Formula, Symmetry, System, lab value, Method, Remark, Ionisation energy [eV]
SnGeSe2, Pmc2_1, "ultrathin sheet, 3 layers", -, DFT (PBEsol), doubtful, 4.79
Ge2SSe, Pmc2_1, "ultrathin sheet, 1 layer", "Ge2SSe (alloy, Pnma): ionisation energy 5.6 eV (XPS)", r2SCAN meta-GGA, -, 4.94
tungsten disulfide, P6_3/mmc, "ultrathin sheet, 3 layers", "WS2 (R3m): ionisation energy 5.74 eV (film, 1 layer)", PBE+D3(BJ), -, 5.12
In3AlN4, P3m1, "(11-20)-oriented surface, 3.4 Å film", -, DFT (PBEsol), -, 5.59
lanthanum yttrium oxide, R32, "(10-10)-oriented surface, 3.5 Å film", -, HSE06@PBE, -, 6.05
β-copper gallium oxide, -, "(100)-oriented surface, 8.0 Å film", -, r2SCAN meta-GGA, -, 5.29
1T-SnSSe, -, "ultrathin sheet, 2 layers", -, r²SCAN+D3(BJ), doubtful, 6.65
silicon, -, "(111)-oriented surface, 6.3 Å film, hydrogen-capped", -, HSE06@PBE, -, 5.27
BiSbTe3, P21/m, "sheet, 2 layers", -, PBE+D3(BJ), -, 4.79
Ga3P2As, Imm2, "(010) surface, 5.8 Å film", -, DFT (PBEsol), -, 5.12
SnOS, P2_13, "(001)-oriented surface, 11.5 Å film", -, DFT (PBEsol), -, 6.25
Ge5Si, Imm2, "(100)-oriented surface, 8.0 Å film, hydrogen-capped", -, DFT (PBE), -, 4.48